Calculated properties

crystal	symmetry	expt.	functional	result
monoclinic NbFe2Ni8	No. 12	-	r²SCAN	average atomic basin volume of niobium from Bader analysis 12.1 Å³; average atomic basin volume of iron from Bader analysis 10.4 Å³; average atomic basin volume of nickel from Bader analysis 11.5 Å³
monoclinic RbHg2PaBr6	No. 14	-	r2SCAN+rVV10	enthalpy of formation -1.3 eV/atom
trigonal BaPtIrO6	No. 149	-	r²SCAN	electron band mass 7.40 m0
RbY(SeO3)Cl2	P-1	-	r²SCAN	B/G ratio 2.15; vl 3.80 km s⁻¹; transverse sound velocity 2.04 km s⁻¹; average sound velocity 2.28 km s⁻¹; Debye temperature θD 234 K; minimum lattice contribution to the thermal conductivity 0.52 W m⁻¹ K⁻¹
orthorhombic TaCrMn	No. 74	-	r²SCAN	5d orbital population per Ta atom (occupied states) 4.0; Ta 5d-band center vs. EF (occupied states) -2.45 eV; 3d orbital population per Cr atom (occupied states) 5.2; Cr 3d-band center vs. EF (occupied states) -2.23 eV; 3d orbital population per Mn atom (occupied states) 5.8; Mn 3d-band center vs. EF (occupied states) -2.49 eV
Sc4Ru3Rh	I4/mmm	-	r²SCAN	R(450 nm) 39 %; R(550 nm) 41 %; R(633 nm) 36 %; R(650 nm) 36 %
monoclinic Y6As3PSe2	No. 12	-	r²SCAN	principal EFG component Vzz at the P site -0.42 ×10²¹ V/m²; η of the EFG at P 0.75; principal EFG component Vzz at the Se site -1.12 ×10²¹ V/m²; η of the EFG at Se 0.27
elpasolite Cs2LiUCl6	-	-	r2SCAN+U	U-site μ_spin magnitude (incl. SOC) 2.60 μ_B; net spin magnetisation including spin-orbit coupling 2.90 μB per formula unit
rhombohedral CuSbAsTe	No. 166	-	r2SCAN+rVV10	4s orbital population per As atom (occupied states) 1.8; As 4s-band center vs. EF (occupied states) -10.68 eV; 4p orbital population per As atom (occupied states) 3.4; As 4p-band center vs. EF (occupied states) -3.12 eV; 5s orbital population per Te atom (occupied states) 1.9; Te 5s-band center vs. EF (occupied states) -11.53 eV
orthorhombic TeO2	No. 46	-	r²SCAN	elastic modulus c11 176 GPa; elastic modulus c12 2.4 GPa; elastic modulus c13 15.4 GPa; elastic modulus c22 85.3 GPa; elastic modulus c23 6.4 GPa; elastic modulus c33 42.2 GPa
hexagonal Mg4Zn3	No. 191	-	r²SCAN	modulus of rigidity 30.4 GPa; elastic modulus 77.1 GPa; negative ratio of transverse to axial strain 0.27; crystallographic density Dx 3.80 g/cm³; bulk modulus 54.7 GPa; elastic anisotropy index Aᵁ 0.51
SrCaCuO3	Imm2	-	r²SCAN	molecular-field ordering temperature 469 K; asymptotic Curie temperature -355 K; bandwidth of the spin-wave dispersion 475 meV; maximum magnon velocity 280 km s⁻¹
orthorhombic SrCu2ZnGa	No. 44	-	r²SCAN	modulus of rigidity 22.3 GPa; elastic modulus 60.2 GPa; negative ratio of transverse to axial strain 0.35; crystallographic density Dx 6.19 g/cm³; bulk modulus 67.1 GPa; elastic anisotropy index Aᵁ 1.5
orthorhombic Ca3Rh2In2	No. 57	-	r²SCAN	mean net atomic charge of Ca from Bader analysis 1.34 e; mean net atomic charge of Rh from Bader analysis -1.47 e; mean net atomic charge of In from Bader analysis -0.53 e
K2SrNpCl8	P2/m	-	r2SCAN+rVV10	Np–Cl nearest-neighbor distance 2.69 Å; Sr–Cl nearest-neighbor distance 2.94 Å; K–Cl nearest-neighbor distance 3.06 Å
monoclinic Mn2O(BO3)	No. 14	-	r2SCAN+U shifted to the HSE06 gap	long-wavelength refractive index 2.05; high-frequency dielectric constant ε∞ 4.19; real refractive index (589 nm) 2.24; birefringence Δn at long wavelengths 0.305; birefringence value (Δn) at λ = 589 nm 0.572; absorption threshold for vertical transitions at α = 1 μm⁻¹ 2.51 eV
Ti3FeB7	Cmcm	-	r²SCAN	average atomic basin volume of titanium from Bader analysis 8.8 Å³; average atomic basin volume of iron from Bader analysis 8.7 Å³; average atomic basin volume of boron from Bader analysis 8.4 Å³
trigonal Gd2O2(CN2)	No. 164	-	r²SCAN	electron eff. mass (ab plane) 4.5 m0; electron effective mass along the c axis 39 m0
beta-Mn-type Mo3Al2C	-	-	r²SCAN	optical absorption per unit volume of a small spherical particle in water between 400 and 700 nm 14 μm²/μm³; optical absorption per unit volume of a small spherical particle in water between 700 and 1350 nm 4.5 μm²/μm³
monoclinic ScCu2Au8	No. 12	-	r²SCAN	mean net atomic charge of Sc from Bader analysis 1.73 e; mean net atomic charge of Cu from Bader analysis 0.39 e; mean net atomic charge of Au from Bader analysis -0.31 e
monoclinic Y2Zn3Ga2	No. 12	-	r²SCAN	elastic modulus c46 -9.3 GPa
orthorhombic Cs3Cu2I5	No. 62	volume = 42.61 Å³/atom (diffraction)	r2SCAN+rVV10	average volume per atom 41 Å³ per atom
tetragonal PtHg2	No. 123	-	r²SCAN	5d orbital population per Pt atom (occupied states) 9.3; Pt 5d-band center vs. EF (occupied states) -3.13 eV; 5d orbital population per Hg atom (occupied states) 9.9; Hg 5d-band center vs. EF (occupied states) -7.61 eV
tetragonal Cu4Au3Al	No. 123	-	r²SCAN	lightness (L*) 88; CIELAB a* 0.00; CIE b* 10; CIELAB chroma 10